Calculated properties

* MgLaScO4 (I4mm): LAK theoretical direct gap E_g,dir 3.507 eV
* SbNbO4 (P-1), on the lattice of AsNbO4: DFT-PBEsol theoretical direct gap E_g,dir 2.269 eV; vs experimental value: unstrained SbNbO4 (Pna21): band gap 3.1 eV (powder, diffuse reflectance)
* PtK₂C₂ (P3̄m1): DFT (LDA) theoretical direct gap E_g,dir 0.922 eV
* 2H-tungsten(IV) telluride: DFT-PBE theoretical direct gap E_g,dir 1.011 eV
* K₃Cl₂I (P6̄m2): WC theoretical direct gap E_g,dir 3.522 eV
* double perovskite MoZnBa₂O₆, biaxial ε_∥ = -0.75%, (001) plane: HSE06@PBE theoretical direct gap E_g,dir 4.209 eV
* SnIn₂ZnO₆ (P6̄m2): DFT-HSE06 theoretical direct gap E_g,dir 0.204 eV
* Al₃LuC₃ (P6₃/mmc): DFT-HSE06 theoretical direct gap E_g,dir 2.022 eV
* Ge₃SiO₈ (R3̄), (101̄0) biaxial strain, ε_∥ = -3%, ε_⊥ = 0: HSE06@PBE theoretical direct gap E_g,dir 4.381 eV
* ZnMgSSe (Pmm2), [001] axis strained by +2%, remaining dimensions unchanged: PBEsol+SOC theoretical direct gap E_g,dir 1.681 eV
* HfGeSi2O8 (Cmm2): DFT-HSE06 theoretical direct gap E_g,dir 4.578 eV
* Hf₂PbBaO₆ (P4/mmm): GW (G0W0@PBE) theoretical direct gap E_g,dir 4.174 eV